Relaxed structures from a DFT study of Ce on Ti's site in Pb2ZrTiO6 (R3m)

They can include metastable forms and reference structures, such as a clean host or a free molecule. Learned potentials proposed many of the starting structures, and made any amorphous part.

A periodic cell (CeO36Pb12Ti5Zr6), relaxed in r2SCAN with forces of up to 0.22 eV/Å left:
60
Lattice="5.7339 -6.621 -4.7477 -2.867 8.2762 -4.7477 5.7339 6.621 4.7477" pbc="T T T"
O 4.248 2.474 -7.804
Ce 2.866 1.662 -6.27
O 5.832 -1.708 -5.258
O 4.464 0.628 -5.273
O 2.878 3.572 -5.289
O 7.143 5.731 -5.322
O 1.43 5.906 -5.229
O 4.294 5.909 -5.239
Pb 2.91 -1.686 -4.745
Pb 5.784 3.382 -4.747
Zr 8.605 4.924 -3.896
Zr 5.776 0.024 -3.824
Zr 2.868 4.986 -3.835
O 8.651 6.698 -3.072
O 7.197 9.044 -3.053
O 5.747 1.778 -2.863
O 1.329 4.115 -2.858
O 4.251 -0.915 -2.845
O 7.253 -0.937 -2.835
O 4.413 4.14 -2.849
O 7.082 4.1 -2.843
O 2.87 6.752 -2.822
O 1.516 9.037 -2.842
O 4.222 9.043 -2.83
Pb 5.789 -3.136 -2.456
Pb 2.86 1.626 -2.385
Pb 8.638 1.675 -2.427
Pb 0.099 6.534 -2.426
Pb 5.596 6.59 -2.42
Ti 2.879 -1.669 -1.482
Ti 8.61 -1.637 -1.479
Ti 0.01 3.309 -1.473
Ti 5.736 3.329 -1.49
Ti 2.859 8.267 -1.474
O 2.857 0.023 -0.62
O 8.585 0.048 -0.609
O 4.296 2.446 -0.611
O 1.456 2.451 -0.617
O 7.161 2.517 -0.559
O 10.017 2.527 -0.57
O 2.856 9.923 -0.553
O 4.328 12.338 -0.592
O 5.635 4.915 -0.506
O 6.965 7.306 -0.527
O 1.472 7.415 -0.52
O 4.242 7.413 -0.517
Pb 5.73 -0.054 -0.043
Pb 2.845 4.985 -0.035
Pb 5.697 9.954 0.009
Zr 2.946 1.689 0.857
Zr 8.534 1.676 0.853
Zr 5.704 6.589 0.919
O 2.831 3.398 1.904
O 8.618 3.417 1.888
O 4.18 5.709 1.919
O 7.238 5.716 1.904
O 5.692 8.368 1.895
O 4.397 10.72 1.895
Pb 5.749 3.341 2.326
Pb 5.761 6.67 4.606

A periodic cell (CeO36Pb12Ti5Zr6, charge +2), relaxed in r2SCAN with forces of up to 0.29 eV/Å left:
60
Lattice="5.7339 -6.621 -4.7477 -2.867 8.2762 -4.7477 5.7339 6.621 4.7477" pbc="T T T"
O 4.271 2.354 -7.824
Ce 3.004 1.719 -6.16
O 7.052 5.588 -5.354
O 2.527 3.584 -5.302
O 4.254 5.861 -5.26
O 5.913 -1.747 -5.175
O 4.344 0.395 -5.236
O 1.367 5.988 -5.095
Pb -0.009 3.39 -4.772
Pb 5.888 3.473 -4.801
Pb 2.957 -1.695 -4.748
Zr 8.589 5.007 -3.951
Zr 2.892 4.989 -3.86
Zr 5.822 0.064 -3.837
O 7.97 7.051 -3.228
O 7.252 8.352 -3.215
O 4.322 -0.999 -2.804
O 7.267 -0.948 -2.848
O 5.74 1.755 -2.786
O 4.359 4.064 -2.831
O 7.065 4.142 -2.832
O 1.279 4.17 -2.834
O 2.798 6.733 -2.766
O 4.319 8.968 -2.763
O 1.585 9.11 -2.807
Pb 5.832 -3.059 -2.567
Pb 8.747 1.723 -2.494
Pb 0.237 6.527 -2.481
Pb 3.024 1.727 -2.407
Pb 5.496 6.543 -2.403
Ti 2.94 -1.67 -1.485
Ti 8.607 -1.62 -1.508
Ti 5.778 3.327 -1.481
Ti 0.028 3.364 -1.465
Ti 2.879 8.317 -1.456
O 2.865 0.068 -0.671
O 8.507 0.033 -0.644
O 1.468 2.422 -0.647
O 4.316 2.466 -0.576
O 7.004 7.363 -0.561
Pb 0.333 0.196 -0.484
O 10.089 2.458 -0.477
O 5.643 4.901 -0.482
O 1.418 7.504 -0.516
O 4.262 12.498 -0.502
O 7.184 2.511 -0.426
O 4.188 7.398 -0.447
O 2.866 9.945 -0.389
Pb 5.766 -0.045 -0.06
Pb 2.883 4.956 -0.07
Zr 8.55 1.622 0.798
Zr 2.982 1.682 0.877
Zr 5.735 6.626 0.867
O 2.781 3.396 1.863
O 7.236 5.663 1.889
O 5.599 8.392 1.898
O 8.713 3.262 2.021
O 4.264 5.656 1.962
O 4.295 10.896 2.024
Pb 5.761 3.49 2.225

A periodic cell (CeO36Pb12Ti5Zr6, charge -2), relaxed in r2SCAN with forces of up to 0.24 eV/Å left:
60
Lattice="5.7339 -6.621 -4.7477 -2.867 8.2762 -4.7477 5.7339 6.621 4.7477" pbc="T T T"
O 1.737 2.869 -7.841
Ce 2.874 1.651 -6.276
O 7.056 5.502 -5.368
O 4.343 0.311 -5.322
O 3.237 3.588 -5.311
O 6.068 -1.767 -5.218
O 1.337 5.712 -5.228
O 4.267 6.068 -5.164
Pb 5.784 3.401 -4.841
Zr 5.782 0.004 -3.883
Zr 2.851 4.991 -3.887
Zr 8.596 4.953 -3.917
O 8.106 6.687 -3.084
O -1.232 8.629 -3.102
O 4.318 -1.079 -2.892
O 1.439 3.921 -2.86
O 1.654 9.244 -2.86
O 7.365 -0.769 -2.827
O 1.59 -0.636 -2.807
O 5.527 1.697 -2.818
O 7.203 3.885 -2.842
O 4.473 4.236 -2.832
O -1.266 4.366 -2.81
O 2.741 6.754 -2.832
O 4.41 8.892 -2.754
Pb 5.737 -3.199 -2.526
Pb 8.595 1.7 -2.47
Pb 0.088 6.558 -2.518
Pb 5.581 6.609 -2.493
Pb 2.916 1.618 -2.445
Ti 2.87 -1.651 -1.542
Ti 8.577 -1.642 -1.496
Ti 0.029 3.316 -1.511
Ti 5.727 3.341 -1.53
Ti 2.857 8.265 -1.501
O 3.196 0.051 -0.656
O 1.315 2.239 -0.567
O 9.877 2.733 -0.615
O 8.831 0.014 -0.538
O 7.07 2.316 -0.529
O 4.222 2.633 -0.535
O 5.872 4.94 -0.498
O 4.082 7.214 -0.461
O 1.343 7.596 -0.522
O 6.747 7.656 -0.526
O 3.065 9.909 -0.504
O 4.21 12.577 -0.544
Pb 5.722 0.023 -0.111
Pb 8.634 4.883 -0.105
Pb 2.882 4.981 -0.081
Pb 5.649 9.938 -0.06
Zr 2.909 1.665 0.82
Zr 8.556 1.676 0.838
Zr 5.697 6.601 0.886
O 2.613 3.331 1.928
O 8.408 3.424 1.901
O 4.318 5.501 1.926
O 5.431 8.391 1.884
Pb 5.67 3.329 2.262
Pb 5.713 6.632 4.524

A periodic cell (CeO36Pb12Ti5Zr6, charge -1, atomic moments summing to 0.9 μB), relaxed in r2SCAN with forces of up to 0.12 eV/Å left:
60
Lattice="5.7339 -6.621 -4.7477 -2.867 8.2762 -4.7477 5.7339 6.621 4.7477" pbc="T T T"
O 1.72 2.865 -7.847
Ce 2.866 1.652 -6.26
O 7.05 5.526 -5.371
O 4.372 0.322 -5.314
O 3.228 3.622 -5.311
O 1.35 5.732 -5.25
O 6.048 -1.778 -5.219
O 4.272 6.08 -5.185
Pb 5.771 3.403 -4.829
Zr 5.781 0.001 -3.863
Zr 8.599 4.944 -3.915
Zr 2.85 4.99 -3.859
O 8.122 6.677 -3.09
O -1.224 8.648 -3.096
O 4.319 -1.065 -2.883
O 1.435 3.926 -2.854
O 1.662 9.25 -2.869
O 7.375 -0.769 -2.833
O 1.585 -0.676 -2.816
O 5.528 1.712 -2.831
O 7.187 3.898 -2.845
O 4.478 4.247 -2.843
O -1.273 4.334 -2.814
O 2.731 6.77 -2.841
O 4.404 8.896 -2.763
Pb 5.743 -3.2 -2.537
Pb 8.619 1.703 -2.484
Pb 0.069 6.561 -2.511
Pb 5.589 6.605 -2.498
Pb 2.921 1.607 -2.443
Ti 2.876 -1.663 -1.524
Ti 8.582 -1.638 -1.489
Ti 0.026 3.311 -1.493
Ti 5.733 3.336 -1.52
Ti 2.858 8.252 -1.487
O 3.161 0.038 -0.662
O 8.824 0.02 -0.555
O 1.327 2.251 -0.582
O 4.214 2.623 -0.579
O 9.89 2.733 -0.612
O 7.061 2.347 -0.541
O 5.847 4.929 -0.513
O 4.062 7.232 -0.46
O 1.34 7.599 -0.547
O 6.715 7.63 -0.531
O 3.061 9.906 -0.527
O 4.235 12.576 -0.537
Pb 5.725 -0.002 -0.098
Pb 8.659 4.896 -0.074
Pb 2.881 4.965 -0.067
Pb 5.641 9.918 -0.041
Zr 2.918 1.66 0.833
Zr 8.555 1.679 0.844
Zr 5.701 6.596 0.908
O 2.618 3.335 1.919
O 8.411 3.426 1.905
O 4.301 5.501 1.924
O 5.439 8.383 1.892
Pb 5.698 3.324 2.255
Pb 5.732 6.634 4.544

A periodic cell (CeO36Pb12Ti5Zr6, charge +2), relaxed in r2SCAN with forces of up to 0.11 eV/Å left:
60
Lattice="5.7339 -6.621 -4.7477 -2.867 8.2762 -4.7477 5.7339 6.621 4.7477" pbc="T T T"
O 4.033 2.831 -7.856
O 3.259 0.043 -7.768
Ce 2.899 1.625 -6.287
O 5.484 -1.654 -5.288
O 4.825 1.102 -5.323
O 2.554 3.539 -5.346
O 4.368 5.716 -5.305
O 7.212 5.923 -5.271
O 1.421 6.08 -5.213
Pb 5.818 3.358 -4.859
Pb -0.012 3.477 -4.91
Zr 5.717 -0.029 -3.862
Zr 8.591 4.911 -3.894
Zr 2.884 4.975 -3.884
O 6.978 8.737 -2.956
O 7.177 -1.138 -2.916
O 6.047 1.757 -2.855
O 4.275 3.879 -2.903
O 1.235 4.267 -2.912
O 3.054 6.756 -2.888
O 3.075 -3.264 -2.802
O 4.122 -0.704 -2.837
O 4.088 9.244 -2.812
O 0.269 1.675 -2.679
O 6.999 4.335 -2.722
O 1.335 8.874 -2.734
Pb 5.697 -3.253 -2.597
Pb 8.609 1.644 -2.559
Pb 5.664 6.532 -2.508
Pb 0.202 6.58 -2.537
Pb 2.823 1.748 -2.448
Ti 2.851 -1.635 -1.508
Ti 5.687 3.236 -1.544
Ti -0.045 3.397 -1.53
Ti 2.999 8.262 -1.515
Ti 8.595 -1.646 -1.449
O 8.348 0.041 -0.616
O 2.545 0.064 -0.606
O 4.428 2.174 -0.617
O 1.779 3.076 -0.576
O 7.143 6.918 -0.561
O 4.387 12.177 -0.589
O 10.208 2.363 -0.463
O 7.162 2.75 -0.456
O 5.021 4.881 -0.49
O 1.848 6.846 -0.492
O 4.461 7.689 -0.528
O 2.61 9.778 -0.42
Pb 5.754 -0.068 -0.119
Pb 8.572 4.854 -0.082
Pb 2.872 4.958 0.119
Zr 2.957 1.645 0.85
Zr 8.573 1.661 0.834
Zr 5.722 6.67 0.911
O 3.151 3.463 1.82
O 7.072 5.472 1.87
O 4.026 5.968 1.862
O 4.302 10.512 1.915
Pb 5.797 3.34 2.204
Pb 5.741 6.63 4.516

A periodic cell (CeO36Pb12Ti5Zr6, charge +1, atomic moments summing to 0.9 μB), relaxed in r2SCAN with forces of up to 0.18 eV/Å left:
60
Lattice="5.7339 -6.621 -4.7477 -2.867 8.2762 -4.7477 5.7339 6.621 4.7477" pbc="T T T"
O 4.155 2.425 -7.915
Ce 2.884 1.652 -6.339
O 2.636 3.64 -5.392
O 5.91 -1.589 -5.337
Pb 6.004 3.233 -5.169
O 4.57 1.056 -5.094
O 4.347 6.036 -5.08
O 4.557 -4.093 -4.971
Pb 0.121 3.6 -5.031
O 7.103 5.98 -5.013
O 1.339 6.015 -4.929
O 1.558 0.868 -4.799
Zr 8.634 4.927 -3.988
Zr 5.714 -0.034 -3.888
Zr 2.935 5.029 -3.924
O 7.091 3.765 -3.019
O 6.954 8.684 -3.039
O 7.302 -1.062 -2.893
O 1.344 3.992 -2.909
Pb 5.848 6.546 -2.903
O 4.109 8.999 -2.94
Pb 5.559 -3.213 -2.799
Pb 0.24 6.657 -2.818
O 4.367 -1.048 -2.719
Pb 8.265 1.726 -2.656
O 4.318 3.987 -2.726
O 1.299 8.832 -2.72
Pb 2.584 1.746 -2.636
O 3.066 -3.432 -2.536
O 8.306 6.229 -2.466
O 5.875 1.467 -2.415
O 2.666 6.536 -2.442
Ti 8.556 -1.666 -1.613
Ti 2.803 -1.58 -1.558
Ti -0.059 3.339 -1.559
Ti 5.671 3.326 -1.561
Ti 2.966 8.315 -1.586
O 8.621 0.198 -0.808
O 2.953 0.106 -0.664
O 2.747 10.047 -0.722
O 5.93 5.021 -0.611
O 1.64 2.736 -0.523
O 7.357 2.737 -0.526
Pb 5.545 0.024 -0.417
Pb 2.667 4.987 -0.393
O 4.322 7.631 -0.444
Pb 8.361 4.979 -0.308
O 4.391 12.448 -0.348
O 4.569 2.544 -0.245
O 1.606 7.7 -0.07
Zr 2.872 1.703 0.787
Zr 8.508 1.699 0.82
Zr 5.618 6.67 0.772
Pb 5.59 3.434 2.022
O 4.364 5.582 1.986
O 7.235 5.559 1.955
O 4.28 10.488 1.987
O 3.04 3.238 2.186
O 5.842 8.166 2.242
Pb 5.505 6.733 4.249

A periodic cell (CeO36Pb12Ti5Zr6), relaxed in r2SCAN with forces of up to 0.17 eV/Å left:
60
Lattice="5.7339 -6.621 -4.7477 -2.867 8.2762 -4.7477 5.7339 6.621 4.7477" pbc="T T T"
O 4.232 2.474 -7.801
Ce 2.854 1.657 -6.269
O 5.805 -1.701 -5.267
O 4.492 0.679 -5.282
O 2.938 3.568 -5.296
O 7.152 5.741 -5.322
O 1.429 5.875 -5.249
O 4.299 5.907 -5.239
Pb 2.898 -1.694 -4.73
Pb 5.745 3.366 -4.742
Zr 8.588 4.913 -3.896
Zr 5.776 0.012 -3.819
Zr 2.848 4.99 -3.83
O 8.656 6.69 -3.057
O 7.194 9.048 -3.043
O 5.74 1.773 -2.861
O 1.327 4.102 -2.856
O 4.247 -0.907 -2.846
O 7.27 -0.923 -2.834
O 4.397 4.134 -2.842
O 7.071 4.099 -2.838
O 2.88 6.757 -2.83
O 1.515 9.039 -2.841
O 4.221 9.042 -2.834
Pb 5.764 -3.153 -2.447
Pb 2.874 1.639 -2.391
Pb 8.627 1.656 -2.434
Pb 0.079 6.534 -2.419
Pb 5.576 6.597 -2.424
Ti 2.864 -1.663 -1.482
Ti 8.597 -1.644 -1.476
Ti 0.008 3.301 -1.472
Ti 5.733 3.334 -1.491
Ti 2.85 8.263 -1.474
O 2.878 0.022 -0.609
O 8.601 0.045 -0.607
O 1.464 2.469 -0.61
O 4.293 2.453 -0.603
O 7.164 2.505 -0.572
O 10.018 2.515 -0.571
O 2.869 9.922 -0.557
O 4.318 12.346 -0.592
O 5.641 4.913 -0.5
O 6.963 7.3 -0.53
O 1.484 7.404 -0.519
O 4.245 7.41 -0.521
Pb 5.722 -0.032 -0.035
Pb 2.86 4.979 -0.026
Pb 5.66 9.943 0.015
Zr 2.932 1.683 0.862
Zr 8.523 1.678 0.853
Zr 5.701 6.593 0.927
O 2.839 3.398 1.907
O 8.628 3.419 1.882
O 4.189 5.702 1.923
O 7.24 5.716 1.907
O 5.681 8.37 1.899
O 4.394 10.72 1.892
Pb 5.715 3.344 2.313
Pb 5.721 6.653 4.606

A periodic cell (CeO36Pb12Ti5Zr6, charge +2), relaxed in HSE06 with forces of up to 0.13 eV/Å left:
60
Lattice="5.7339 -6.621 -4.7477 -2.867 8.2762 -4.7477 5.7339 6.621 4.7477" pbc="T T T"
O 4.263 2.375 -7.822
Ce 2.987 1.709 -6.174
O 7.051 5.616 -5.365
O 2.58 3.562 -5.287
O 4.254 5.862 -5.269
O 5.879 -1.755 -5.193
O 4.361 0.454 -5.226
O 1.348 5.956 -5.124
Pb 5.881 3.479 -4.754
Pb 2.894 8.234 -4.76
Pb 2.974 -1.696 -4.694
Pb 0 3.384 -4.727
Zr 8.59 4.982 -3.967
Zr 2.889 4.987 -3.853
Zr 5.817 0.069 -3.821
O 7.975 7.052 -3.217
O 7.273 8.325 -3.222
O 7.261 -0.958 -2.853
O 7.062 4.137 -2.853
O 4.315 -0.994 -2.807
O 5.742 1.755 -2.79
O 4.356 4.073 -2.835
O 1.28 4.168 -2.835
O 2.791 6.733 -2.782
O 4.311 8.971 -2.797
O 1.57 9.092 -2.817
Pb 5.851 -3.033 -2.536
Pb 8.767 1.727 -2.479
Pb 0.266 6.521 -2.457
Pb 3.016 1.72 -2.387
Pb 5.505 6.558 -2.395
Ti 2.943 -1.671 -1.472
Ti 8.608 -1.61 -1.496
Ti 5.774 3.332 -1.472
Ti 0.034 3.365 -1.455
Ti 2.875 8.306 -1.445
O 8.522 0.025 -0.654
O 2.86 0.052 -0.665
O 1.457 2.425 -0.648
O 4.317 2.469 -0.585
O 6.989 7.38 -0.562
Pb 0.331 0.205 -0.46
O 10.082 2.453 -0.504
O 5.657 4.898 -0.507
O 4.189 7.407 -0.478
O 1.434 7.486 -0.521
O 4.252 12.494 -0.527
O 7.18 2.508 -0.448
O 2.862 9.942 -0.423
Pb 2.888 4.96 -0.018
Zr 8.529 1.636 0.791
Zr 2.981 1.678 0.889
Zr 5.742 6.63 0.871
O 2.786 3.388 1.858
O 4.251 5.663 1.935
O 7.226 5.666 1.876
O 5.603 8.385 1.886
O 8.698 3.265 1.988
O 4.289 10.883 1.99
Pb 5.768 3.501 2.244

A periodic cell (CeO36Pb12Ti5Zr6), relaxed in HSE06:
60
Lattice="5.7339 -6.621 -4.7477 -2.867 8.2762 -4.7477 5.7339 6.621 4.7477" pbc="T T T"
O 4.243 2.467 -7.798
Ce 2.863 1.664 -6.263
O 5.821 -1.718 -5.278
O 4.47 0.641 -5.288
O 2.877 3.568 -5.298
O 7.145 5.749 -5.333
O 1.423 5.902 -5.252
O 4.302 5.904 -5.264
Pb 2.866 8.238 -4.751
Pb 2.908 -1.685 -4.702
Pb 5.783 3.381 -4.706
Zr 8.605 4.927 -3.891
Zr 5.772 0.028 -3.822
Zr 2.867 4.982 -3.833
O 8.645 6.694 -3.054
O 7.2 9.042 -3.045
O 4.25 -0.914 -2.858
O 5.747 1.772 -2.87
O 1.33 4.112 -2.868
O 4.405 4.133 -2.86
O 7.079 4.1 -2.861
O 1.514 9.038 -2.86
O 4.221 9.046 -2.851
O 7.256 -0.929 -2.849
O 2.868 6.753 -2.842
Pb 5.798 -3.122 -2.427
Pb 2.862 1.627 -2.37
Pb 8.643 1.677 -2.408
Pb 0.113 6.536 -2.398
Pb 5.587 6.588 -2.396
Ti 2.881 -1.666 -1.468
Ti 8.612 -1.633 -1.469
Ti 0.013 3.308 -1.462
Ti 5.734 3.325 -1.474
Ti 2.859 8.269 -1.466
O 2.859 0.016 -0.628
O 8.588 0.037 -0.617
O 1.45 2.455 -0.626
O 4.292 2.451 -0.616
O 7.158 2.514 -0.572
O 10.025 2.518 -0.585
O 2.855 9.92 -0.566
O 4.326 12.353 -0.601
O 5.641 4.907 -0.528
O 6.964 7.304 -0.543
O 1.476 7.416 -0.539
O 4.235 7.417 -0.54
Pb 0.026 0.044 -0.113
Pb 2.853 4.981 0.004
Pb 5.693 9.952 0.047
Zr 2.941 1.687 0.868
Zr 8.538 1.676 0.861
Zr 5.708 6.592 0.923
O 2.832 3.396 1.89
O 8.619 3.415 1.879
O 4.18 5.709 1.902
O 7.233 5.712 1.89
O 5.69 8.366 1.879
O 4.395 10.716 1.878
Pb 5.754 3.343 2.338

A periodic cell (CeO36Pb12Ti5Zr6, charge -1, net moment 1 μB), relaxed in HSE06 with forces of up to 0.27 eV/Å left:
60
Lattice="5.7339 -6.621 -4.7477 -2.867 8.2762 -4.7477 5.7339 6.621 4.7477" pbc="T T T"
O 1.699 2.829 -7.866
Ce 2.857 1.654 -6.21
O 7.056 5.56 -5.387
O 4.437 0.327 -5.324
O 3.176 3.685 -5.319
O 1.362 5.787 -5.265
O 6.02 -1.8 -5.231
O 4.295 6.081 -5.206
Pb 2.956 -1.712 -4.774
Pb 5.753 3.42 -4.775
Zr 8.587 4.945 -3.914
Zr 5.785 0.011 -3.849
Zr 2.846 4.987 -3.839
O 8.176 6.672 -3.103
O -1.24 8.687 -3.104
O 4.31 -1.036 -2.896
O 7.372 -0.794 -2.852
O 5.559 1.721 -2.857
O 7.153 3.928 -2.872
O 1.408 3.961 -2.871
O 4.462 4.23 -2.86
O -1.293 4.285 -2.852
O 2.757 6.781 -2.856
O 1.648 9.23 -2.892
O 1.577 -0.727 -2.849
O 4.39 8.914 -2.805
Pb 5.745 -3.207 -2.498
Pb 8.643 1.717 -2.451
Pb 0.052 6.584 -2.478
Pb 5.609 6.608 -2.463
Pb 2.931 1.595 -2.405
Ti 2.88 -1.673 -1.5
Ti 8.581 -1.623 -1.479
Ti 0.039 3.315 -1.478
Ti 5.737 3.333 -1.495
Ti 2.855 8.239 -1.464
O 3.104 0.03 -0.684
O 8.789 0.033 -0.585
O 1.355 2.278 -0.613
O 7.078 2.392 -0.557
O 4.229 2.583 -0.609
O 9.917 2.712 -0.629
O 1.36 7.57 -0.571
O 6.674 7.559 -0.551
O 4.258 12.537 -0.56
O 5.788 4.905 -0.531
O 4.05 7.264 -0.473
O 3.025 9.908 -0.548
Pb 5.738 -0.016 -0.037
Pb 2.876 4.96 -0.018
Pb 5.639 9.898 0.007
Zr 2.923 1.654 0.839
Zr 8.568 1.685 0.847
Zr 5.711 6.583 0.922
O 2.637 3.333 1.892
O 8.457 3.432 1.885
O 4.28 5.517 1.899
O 5.465 8.372 1.873
Pb 5.692 3.318 2.292
Pb 5.739 6.637 4.613

A periodic cell (CeO36Pb12Ti5Zr6, charge -2), relaxed in HSE06 with forces of up to 0.11 eV/Å left:
60
Lattice="5.7339 -6.621 -4.7477 -2.867 8.2762 -4.7477 5.7339 6.621 4.7477" pbc="T T T"
O 4.47 2.063 -7.845
O 1.707 2.804 -7.845
Ce 2.884 1.653 -6.273
O 7.078 5.56 -5.381
O 4.367 0.358 -5.336
O 3.141 3.595 -5.321
O 6.008 -1.771 -5.241
O 1.355 5.774 -5.239
O 4.293 6.019 -5.188
Pb 5.773 3.44 -4.794
Zr 5.783 0.017 -3.878
Zr 8.586 4.941 -3.927
Zr 2.849 5 -3.876
O 8.199 6.681 -3.083
O 4.303 -1.04 -2.897
O 7.17 3.923 -2.856
O 1.41 3.967 -2.87
O 1.623 9.194 -2.87
O 7.342 -0.803 -2.839
O 1.57 -0.7 -2.83
O 5.566 1.706 -2.839
O 4.45 4.207 -2.841
O -1.285 4.304 -2.85
O 2.765 6.758 -2.841
O 4.378 8.914 -2.785
Pb 5.726 -3.179 -2.483
Pb 0.082 6.566 -2.486
Pb 2.926 1.599 -2.405
Pb 8.603 1.714 -2.429
Pb 5.57 6.614 -2.45
Ti 2.873 -1.659 -1.535
Ti 8.568 -1.624 -1.502
Ti 0.041 3.317 -1.497
Ti 5.721 3.344 -1.536
Ti 2.853 8.263 -1.504
O 3.126 0.042 -0.665
O 8.785 0.025 -0.563
O 1.334 2.276 -0.595
O 9.914 2.696 -0.628
O 4.234 12.53 -0.575
O 7.109 2.355 -0.547
O 4.242 2.575 -0.55
O 5.815 4.936 -0.519
O 4.122 7.255 -0.495
O 1.383 7.533 -0.533
O 6.803 7.582 -0.543
O 3.014 9.909 -0.532
Pb 5.724 0.028 -0.052
Pb 8.651 4.874 -0.038
Pb 2.896 5.003 -0.035
Pb 5.636 9.917 0.005
Zr 2.917 1.675 0.825
Zr 8.548 1.672 0.843
Zr 5.707 6.594 0.885
O 2.657 3.335 1.914
O 8.479 3.424 1.892
O 4.294 5.533 1.903
O 5.482 8.383 1.864
Pb 5.663 3.348 2.292
Pb 5.72 6.639 4.579

A periodic cell (CeO36Pb12Ti5Zr6, charge -2), relaxed in HSE06:
60
Lattice="5.7339 -6.621 -4.7477 -2.867 8.2762 -4.7477 5.7339 6.621 4.7477" pbc="T T T"
O 1.742 2.829 -7.885
Ce 2.864 1.649 -6.211
O 3.131 3.687 -5.351
O 7.062 5.542 -5.403
O 4.433 0.317 -5.34
O 1.349 5.796 -5.28
O 6.032 -1.798 -5.223
O 4.294 6.078 -5.213
Pb 2.926 -1.728 -4.762
Pb 5.755 3.451 -4.778
Zr 5.792 -0.004 -3.861
Zr 2.829 5.016 -3.864
Zr 8.61 4.95 -3.932
O 8.175 6.667 -3.104
O -1.237 8.645 -3.103
O 4.301 -1.023 -2.907
O 5.551 1.709 -2.864
O 7.211 3.904 -2.924
O 1.412 3.964 -2.866
O 4.424 4.241 -2.916
O -1.279 4.3 -2.853
O 1.645 9.221 -2.88
O 7.373 -0.783 -2.839
O 2.76 6.782 -2.847
O 4.395 8.899 -2.78
Pb 5.715 -3.21 -2.506
Pb 0.062 6.59 -2.474
Pb 2.972 1.654 -2.371
Pb 8.597 1.743 -2.412
Pb 5.594 6.58 -2.425
Ti 5.744 3.354 -1.555
Ti 2.877 -1.654 -1.506
Ti 8.571 -1.619 -1.473
Ti 0.039 3.314 -1.47
Ti 2.857 8.242 -1.462
O 3.071 0.019 -0.684
O 8.833 -0.005 -0.557
O 1.316 2.273 -0.58
O 4.144 2.531 -0.569
O 9.921 2.718 -0.631
O 1.356 7.575 -0.569
O 3.039 9.907 -0.569
O 4.256 12.529 -0.588
O 7.143 2.273 -0.526
O 5.769 4.966 -0.518
O 4.051 7.266 -0.468
O 6.682 7.59 -0.547
Pb 5.746 0.078 -0.037
Pb 2.922 4.943 -0.022
Pb 5.648 9.893 0.027
Zr 2.911 1.666 0.856
Zr 8.561 1.67 0.862
Zr 5.713 6.588 0.926
O 2.621 3.333 1.91
O 8.487 3.423 1.882
O 4.281 5.506 1.896
O 7.306 5.862 1.881
O 5.485 8.388 1.876
Pb 5.689 3.335 2.28
Pb 5.738 6.643 4.616

A periodic cell (CeO36Pb12Ti5Zr6, charge +2), relaxed in HSE06 with forces of up to 0.16 eV/Å left:
60
Lattice="5.7339 -6.621 -4.7477 -2.867 8.2762 -4.7477 5.7339 6.621 4.7477" pbc="T T T"
O 4.05 2.808 -7.867
O 3.21 0.038 -7.771
Ce 2.902 1.618 -6.293
O 5.485 -1.654 -5.307
O 4.809 1.079 -5.32
O 2.602 3.532 -5.35
O 4.365 5.742 -5.316
O 7.197 5.907 -5.289
O 1.402 6.054 -5.237
Pb -0.007 3.498 -4.867
Pb 5.817 3.349 -4.817
Zr 5.711 -0.033 -3.854
Zr 8.585 4.913 -3.888
Zr 2.893 4.967 -3.885
O 6.999 8.779 -2.965
O 7.174 -1.14 -2.93
O 6.036 1.753 -2.867
O 4.282 3.883 -2.918
O 1.238 4.273 -2.93
O 3.052 6.751 -2.903
O 3.041 -3.26 -2.826
O 4.129 -0.729 -2.849
O 1.344 8.875 -2.762
O 4.099 9.221 -2.827
O 0.245 1.679 -2.687
O 7 4.316 -2.747
Pb 5.705 -3.252 -2.57
Pb 8.606 1.641 -2.531
Pb 5.675 6.528 -2.476
Pb 0.214 6.579 -2.51
Pb 2.812 1.761 -2.429
Ti 2.856 -1.631 -1.492
Ti 5.682 3.224 -1.53
Ti -0.058 3.416 -1.517
Ti 3.017 8.26 -1.5
Ti 8.597 -1.648 -1.44
O 8.372 0.031 -0.617
O 2.56 0.059 -0.618
O 4.423 2.179 -0.637
O 1.776 3.101 -0.584
O 7.133 6.954 -0.555
O 4.382 12.194 -0.595
O 10.195 2.39 -0.484
O 7.144 2.739 -0.471
O 4.994 4.869 -0.503
O 1.869 6.826 -0.502
O 4.459 7.681 -0.55
O 2.635 9.768 -0.432
Pb 5.763 -0.073 -0.077
Pb 8.564 4.86 -0.038
Pb 2.873 4.955 0.148
Zr 8.569 1.658 0.841
Zr 2.967 1.647 0.856
Zr 5.722 6.682 0.919
O 3.144 3.46 1.803
O 4.025 5.967 1.846
O 7.065 5.479 1.858
O 4.311 10.532 1.895
Pb 5.812 3.353 2.228
Pb 5.746 6.631 4.547
